[PET-MAD-S 1.6 (machine-learned potential)] Hf2TiC3(110) surface in I4/mmm, 9.0 Å slab: surface energy = 1.8 J m⁻²
[PBE] Ti2CSi(100) surface in Pmn21, 7.5 Å slab: mean distance to the closest neighbouring atom = 2.111 Å, film thickness measured between the outermost atomic centers = 5.976 Å, shortest nearest-neighbor distance = 1.931 Å
[PBEsol] RbO(100) surface in Immm, 12.5 Å slab: ionisation energy = 2.0 eV
[PBE] TiO2(001) surface in Pnma, 18.1 Å slab: theoretical min. direct gap = 2.818 eV [measured: bulk TiO2 (anatase, I41/amd): smallest direct gap = 3.5 eV]
[SevenNet-0 (machine-learned potential)] PtNiSi2(100) surface in Pmn21, 5.2 Å slab: surface energy = 1.1 J m⁻²
[PET-OMat-S (machine-learned potential)] L12 MnNi3 in Pm-3m, (111) surface, 4.1 Å film: surface energy = 2.0 J m⁻²
[PBEsol+D3] zinc-blende ZnS in F-43m: volume = 19 Å³/atom [measured: volume = 20.51 Å³/atom (diffraction)]
[r2SCAN] KHg2 in Imma, neutral missing K atom, supercell of 24 atoms: average nearest-neighbor outward relaxation at the defect site = -0.043 Å, maximum host-atom displacement = 0.131 Å
[PBEsol] KMo3Se3 in P63/m, neutral missing K atom, vs. pure elements, 28 atoms/cell (remark: doubtful): E_form = 1.6 eV
[PBE] NaSbSSe in R3m, (11-20) surface, 10.2 Å film: surface energy = 0.3 J m⁻²
[PBEsol] Fe2CoNi in Pmmm: magnetic moment = 1.8 μB per atom
[LDA] PbCdBr4 in P2/m, sheet, 2 layers: ionisation energy = 7.0 eV
[revPBE] YCoNi4 in Cmmm: electronic density of states near the Fermi level (within about 0.4 eV) = 1.116 states/eV per atom, near-EF spin polarization = -48.29 %, largest local magnetic moment (spin contribution) = 1.452 Bohr magnetons
[LDA] CsCl-type ScAg(110) surface, 14.4 Å slab: work function φ = 3.8 eV
[PBE] Ni2Cu3Al5(110) surface in P4/mmm, 4.2 Å slab: surface energy = 1.2 J m⁻²
[PBEsol] TiPtSi2(100) surface in Pmn21, 8.0 Å slab: surface energy = 1.3 J m⁻²
[HSE06] ordered K0.5Na0.5LiTe(110) surface in Pmma, 4.6 Å slab: ionisation energy = 4.5 eV
[r2SCAN] SbAsO4, atomically thin sheet: conduction-band effective mass = 0.73 m_0
[PBE+D3(BJ)] Sb2Se3 in Pnma, I substituting for Se (2-fold site), 1 in 24: substitution energy = 0.3 eV
[RPBE] GaAlO3 in R32: volume = 10 Å³/atom
[PBE] orthorhombic tridymite (SiO2) in C2221, (110) facet, 13.1 Å slab (remark: doubtful: it includes the strain energy of another functional's geometry): surface energy = 1.7 J m⁻² [measured: SiO2 (phase not stated): mean surface energy = 0.287 J/m² (surface free energy in vacuo)]
[MACE-MPA-0 (machine-learned potential)] CoCuSi2 in Pmn21: volume = 12 Å³/atom
[PBE] CoSi2 in I4/mmm, Ni substitutional on Si, (001)-oriented, in-plane biaxial strain of -0.8%, 1 of 16 sites doped (remark: doubtful: it includes the strain energy of another functional's geometry): substitution energy = 0.8 eV
[PBEsol] In4Ga3As7 in Cm, neutral missing In atom (site 2 of 4), supercell of 42 atoms (remark: doubtful: the moment doesn't fit the electron count, so bands are partly filled on this k-mesh): total spin moment per cell = 0.882 Bohr magnetons, largest local magnetic moment (spin contribution) = 0.087 Bohr magnetons